DFT results

[DFT-PBEsol] Mg4O3F2 [C2/m, #12]: lowest ω_opt(Γ) (< 0 if imaginary) = 188.1 cm^-1, mean electronic dielectric constant ε∞ = 2.711, mean κ_lat (T = 300 K) = 11.09 W/(m K), direction-averaged lattice contribution to the thermal conductivity at 300 K with every element isotopically pure = 11.29 W/(m K), static refractive index n(0) averaged over directions = 1.647
[DFT-HSE06] monoclinic InNbO4: lattice constant a = 4.844 Å, b-axis lattice constant = 5.791 Å, unit cell dimension c = 5.140 Å, calculated density = 6.260 g/cm3, average nearest-neighbor distance ⟨dNN⟩ = 1.946 Å, interaxial angle β in the conventional cell = 91.11 degrees [expt.: a = 4.836, b = 5.771, c = 5.144 Å (powder X-ray diffraction, on the paper's own axes)]
[DFT-r2SCAN] LaSc5O9 [Cm], -2.4% uniaxial strain along [010]: longest La bond length in the first coordination shell = 2.583 Å, mean lateral strain ε_lat = 0.676 %
[DFT-r2SCAN] Li2Be2PBi [P4mm, #99]: average electron effective mass = 0.31 m0
[DFT-PBEsol] CaGeF6 [Fm-3m, #225]: bulk modulus = 63 GPa
[DFT-PBEsol] MgHgSn2P4 (magnesium mercury tin phosphide) [I-4, #82], +0.8% uniaxial strain along [001] (remark: without LO-TO splitting): maximum zone-center phonon frequency (no LO-TO splitting) = 362 cm^-1
[DFT-HSE06] HgInBr (mercury indium bromide) [F-43m, #216]: theoretical energy band gap = 1.17 eV
[DFT-r2SCAN] TaTi2MoP4 (tantalum titanium molybdenum phosphide) [Pmm2, #25]: calculated density = 6.729 g/cm3, average nearest-neighbor distance ⟨dNN⟩ = 2.493 Å, lattice constant a = 3.241 Å, b-axis lattice constant = 3.303 Å, unit cell dimension c = 11.44 Å, average Ti-site bond length (6 nearest neighbors) = 2.504 Å
[DFT-PBEsol] MgAl2O4 spinel [Fd-3m], -0.8% uniaxial strain along [110] (remark: without LO-TO splitting): maximum zone-center phonon frequency (no LO-TO splitting) = 749 cm^-1 [expt.: unstrained MgAl2O4 (cubic spinel, Fd-3m): highest zone-centre phonon = 782 cm⁻¹ (single crystal, Raman spectroscopy)]
[DFT-r2SCAN] KBaSb (potassium barium antimonide) [F-43m, #216]: mean atomic volume = 46.8 Å3/atom
[DFT-PBEsol] CdSc2S4 [P-42m]: bulk modulus = 29 GPa
[DFT-PBEsol] CaCu2SiSe2Te2 [C2, #5] (remark: doubtful: it relaxed to a cell whose proportions differ from the given one's by over 8%): E_f = -0.50 eV per atom
[DFT-HSE06] Sc-Zr-Zn-In compound Sc8Zr2ZnIn [I4/mmm, #139] (remark: without LO-TO splitting): maximum zone-center phonon frequency (no LO-TO splitting) = 230 cm^-1
[PBEsol+D3(BJ)] SrAl3Si (strontium aluminum silicide) [I4mm, #107] (remark: doubtful): density of states N(E) averaged over approximately EF ± 0.2 eV = 0.392 states/eV per atom
[DFT-r2SCAN] Ga5PAs2Sb2 [Imm2]: calculated density = 5.243 g/cm3, average nearest-neighbor distance ⟨dNN⟩ = 2.459 Å, lattice constant a = 4.110 Å, b-axis lattice constant = 20.50 Å, unit cell dimension c = 5.811 Å, average Ga-site bond length (4 nearest neighbors) = 2.518 Å
[DFT-HSE06] ordered GeS0.5Te0.5 [Cm, #8], -1% biaxial strain in the (001) plane: theoretical energy band gap = 0.88 eV
[DFT-PBEsol] CdSe [Fm-3m], -1% biaxial strain in the (001) plane: calculated density = 7.220 g/cm3, average nearest-neighbor distance ⟨dNN⟩ = 2.786 Å, smallest first-neighbour distance of cadmium = 2.786 Å, longest Cd bond length in the first coordination shell = 2.836 Å, strain component in the direction normal to (001) = 0.801 % [expt.: unstrained CdSe (P63mc): density = 5.74 g/cm³ (300 K)]
[DFT-HSE06] Ti2ZrMoC4 [Pmmm]: theoretical energy band gap = 0.00 eV
[r²SCAN+rVV10] GeBi2Te4 [R-3m, #166], -1.5% uniaxial strain along [0001]: mean atomic volume = 32.2 Å3/atom [expt.: unstrained GeBi2Te4 (R-3m): volume = 29.61 Å³/atom (diffraction)]
[DFT-PBEsol] Ti-Cu compound Ti5Cu [P4/mmm, #123]: intrinsic resistivity at 300 K = 71.5 uOhm cm
[TASK] Sn6SeTe5 [C2/m, #12] (remark: doubtful: the gap is so narrow that the bands may be inverted): average electron effective mass = 0.12 m0
[PET-MAD-S 1.6 (machine-learned potential)] Mo-Pt compound MoPt3 [P4/mmm, #123]: E_f = -0.25 eV per atom
[DFT-PBEsol] Zr-Pt-Ni-Ga compound Zr3Pt2NiGa3 [P-62m, #189]: c33 = 211.8 GPa, c44 = 96.43 GPa, νH = 0.301, longitudinal sound speed in the polycrystalline material = 5.093 km s⁻¹, polycrystalline transverse sound velocity = 2.717 km s⁻¹, θD^el = 354.3 K
[DFT (LDA)] Al4PAsSb2 [Amm2]: direction-averaged hole mass mh (harmonic mean) = 0.214 m0, Hill-averaged shear modulus GH = 38.04 GPa, aggregate Young's modulus Y (VRH) = 95.94 GPa, maximum phonon frequency at Γ (simulation cell) = 380.1 cm^-1, νH = 0.261, Vickers hardness (empirical model) = 5.744 GPa